Co5Pd3Si2Ge2 (space group Pmm2) was studied in CHGNet 0.3.0 (machine-learned potential) (remark: doubtful: it relaxed to a cell whose proportions differ from the given one's by over 8%), where its mean atomic volume equals 12.9 A^3/atom. AlV3O6 (space group R3) (+2.4% uniaxial strain along [0001]) was studied in PBE, where its mean atomic volume equals 9.9 A^3/atom. wurtzite GaAs (space group P6$_{3}$mc) (-2.4% [1$\bar{1}$00] uniaxial strain) was studied in SevenNet-0 (machine-learned potential), where its mean atomic volume equals 23.6 A^3/atom. When unstrained GaAs (F-43m) is measured, the volume is 22.59 Å³/atom (diffraction). Within GFN1-xTB (tight binding), GeSi13 (space group R3m) (-1% biaxial strain in the (0001) plane) is found to have a calculated band gap E$_{g}$ of 0.33 eV. WMoS2Se2 (space group P3m1) (+4.5% biaxial strain in the (0001) plane, other dimensions held) was studied in optB88-vdW, where its calculated E$_{g}$ (direct) equals 1.045 eV. In experiments on WMoS2Se2 (alloy, P63/mmc), the optical gap is 1.74 eV (nanostructure, UV-Vis absorbance). Within revPBE+D3(BJ), tetragonal In$_{2}$NAs (space group P$\bar{4}$m2) is found to have a calculated band gap E$_{g}$ of 0.00 eV. rhombohedral ordered Ge$_{0.125}$Si$_{0.875}$C (space group R3m) was studied in r2SCAN, where its directionally averaged hole effective mass (harmonic mean) equals 0.594 m_0. orthorhombic SrBi (space group Cmcm) (under 3 GPa pressure) was studied in PBEsol, where its maximum distance from Sr to its first-shell neighbors equals 3.903 Å and its volumetric strain equals -7.690 %. CdI2-type PtSe$_{2}$ was studied in r2SCAN, where its D(E) averaged from about 0.2 eV below to about 0.2 eV above E$_{F}$ equals 0.195 states/eV per atom and its mean magnitude of the group velocity on the Fermi surface equals 4.506 10⁵ m/s. monoclinic Ti$_{3}$PtSi$_{4}$ (space group P2$_{1}$/m) (-1.2% [100] uniaxial strain) was studied in PBE, where its mean atomic volume equals 14.9 A^3/atom. cubic Ag$_{3}$Pt (space group Pm$\bar{3}$m) was studied in PBEsol, where its ρ equals 13.38 g/cm^3, its ⟨d$_{NN}$⟩ equals 2.834 Å, its a equals 4.007 Å and its average of the 12 shortest interatomic distances from the Ag site equals 2.834 Å. Within PBEsol, hexagonal MoB$_{2}$ (space group P6$_{3}$/mmc) (+4.5% (11$\bar{2}$0) biaxial strain) is found to have a mean atomic volume of 10.0 A^3/atom. In experiments on unstrained MoB2 (P6/mmm), the volume is 8.27 Å³/atom (diffraction). tetragonal GeInSbS$_{4}$ (space group I$\bar{4}$m2) was studied in revTPSS, where its calculated band gap E$_{g}$ equals 0.00 eV. rhombohedral CoPtSi$_{4}$ (space group R$\bar{3}$m) was studied in PET-OMat-S (machine-learned potential), where its enthalpy of formation equals -0.44 eV/atom. orthorhombic W$_{2}$MoS$_{9}$ (space group Cmmm) was studied in PBEsol, where its mean atomic volume equals 27.3 A^3/atom. Within LDA, tetragonal FePt$_{2}$Ni$_{9}$ (space group P4/mmm) is found to have a D(E) averaged from about 0.4 eV below to about 0.4 eV above E$_{F}$ of 1.319 states/eV per atom, a spin polarisation near the Fermi level of -45.37 % and a largest local spin magnetic moment μ$_{spin}$ of 2.716 Bohr magnetons. Within PET-MAD-S 1.6 (machine-learned potential), monoclinic Zr$_{4}$GeP$_{7}$ (space group Pm) is found to have a Voigt–Reuss–Hill shear modulus of 75.80 GPa, an isotropic Young's modulus in the Voigt–Reuss–Hill (VRH) scheme of 188.3 GPa, a Poisson's ratio (Hill) of 0.242, a speed of sound (longitudinal, polycrystalline) of 6.485 km s⁻¹, an aggregate shear-wave velocity V$_{S}$ of 3.784 km s⁻¹ and an elastic-constant Debye temperature T$_{D}$ of 485.0 K. Within r2SCAN, orthorhombic ordered YAlGe$_{0.75}$Si$_{0.25}$ (space group Amm2) (+3% (001) biaxial strain) is found to have a D(E) averaged from about 0.4 eV below to about 0.4 eV above E$_{F}$ of 0.289 states/eV per atom. rhombohedral BaTiO$_{3}$ (+1% (0001) biaxial strain) was studied in PBE, where its softest optical mode frequency at q = 0 (negative if unstable) equals 146.4 1/cm, its ε$_{∞}$ (isotropic average) equals 5.409, its direction-averaged n(0) equals 2.326 and its signed birefringence (n$_{ε}$ − n$_{ω}$) equals -0.170. Experiment gives unstrained BaTiO3 (P4mm) an electronic permittivity of 5.8 (square of refractive index) and a refractive index of 2.39 (single crystal, wavelength not explicitly stated). Experiment gives unstrained BaTiO3 (tetragonal, P4mm) a size of the birefringence of 0.055 (single crystal, at 589 nm, 298 K). Within r²SCAN+rVV10, trigonal GeBi$_{3}$SbSe$_{7}$ (space group P3m1) is found to have a calculated E$_{g}$ (direct) of 0.434 eV. Within PBE, AuAsF4 (space group Cmmm) (remark: doubtful: it includes the strain energy of another functional's geometry) is found to have an enthalpy of formation of -1.31 eV/atom. TaSTe (space group F-43m) was studied in r2SCAN (remark: doubtful), where its D(E) averaged from about 0.4 eV below to about 0.4 eV above E$_{F}$ equals 0.642 states/eV per atom. Within LDA, GaAlAs2 (space group P3m1) (P3m1 order with 33% unlike pairs) (remark: doubtful: it includes the strain energy of another functional's geometry) is found to have an E$_{rel}$ (reference: P3m1 ordering, 17% unlike pairs) of 1.024 meV per atom. Within SCAN, YbReMnSb2 (space group P3m1) (+1.5% uniaxial strain along [0001], other dimensions held) (remark: doubtful; 4f moments left out) is found to have a D(E) averaged from about 0.2 eV below to about 0.2 eV above E$_{F}$ of 0.589 states/eV per atom, a spin polarisation near the Fermi level of 43.27 % and a largest local spin magnetic moment μ$_{spin}$ of 3.278 Bohr magnetons. Within PBEsol, tetragonal TiNbRu$_{2}$ (space group P4/mmm) is found to have an a of 3.057 Å, a cell parameter along the c axis of 6.311 Å, a ρ of 9.654 g/cm^3 and a ⟨d$_{NN}$⟩ of 2.652 Å. Within PET-OMat-S (machine-learned potential), orthorhombic YGa$_{3}$N$_{4}$ (space group Pmmm) is found to have an enthalpy of formation of -0.37 eV/atom. tetragonal Cs$_{2}$RbTaO$_{8}$ (space group I$\bar{4}$2m) (+1% (001) biaxial strain) was studied in LDA, where its a equals 7.277 Å, its cell parameter along the c axis equals 7.644 Å, its ρ equals 5.416 g/cm^3, its ⟨d$_{NN}$⟩ equals 1.852 Å, its shortest Cs nearest-neighbour distance equals 2.886 Å and its maximum distance from Cs to its first-shell neighbors equals 3.355 Å. Within MACE-MPA-0 (machine-learned potential), rhombohedral Ge$_{2}$BiSbTe$_{5}$ (space group R3m) (remark: doubtful: it includes the strain energy of another functional's geometry) is found to have an enthalpy of formation of -0.15 eV/atom. orthorhombic CdCuO$_{2}$ (space group Pmc2$_{1}$) was studied in PET-OMat-S (machine-learned potential) (remark: doubtful: it relaxed to a cell whose proportions differ from the given one's by over 8%; without LO-TO splitting), where its highest phonon wavenumber at q = 0 (without LO–TO splitting) equals 460 1/cm. Cu2InGaO4 (space group C2/m) (at 2.5 GPa) was studied in PBEsol (remark: doubtful), where its directionally averaged hole effective mass (harmonic mean) equals 2.745 m_0. Within PBE, tetragonal Li$_{6}$GeWS$_{8}$ (space group P$\bar{4}$2m) is found to have a Voigt–Reuss–Hill shear modulus of 4.42 GPa, an isotropic Young's modulus in the Voigt–Reuss–Hill (VRH) scheme of 11.47 GPa, an elastic stiffness constant C$_{11}$ of 27.00 GPa, an elastic stiffness constant C$_{12}$ of 2.85 GPa, an elastic stiffness constant C$_{13}$ of 1.85 GPa and an elastic stiffness constant C$_{33}$ of 19.49 GPa. cubic LiTl (space group Fd$\bar{3}$m) was studied in LDA, where its D(E) averaged from about 0.2 eV below to about 0.2 eV above E$_{F}$ equals 0.307 states/eV per atom and its mean magnitude of the group velocity on the Fermi surface equals 6.284 10⁵ m/s.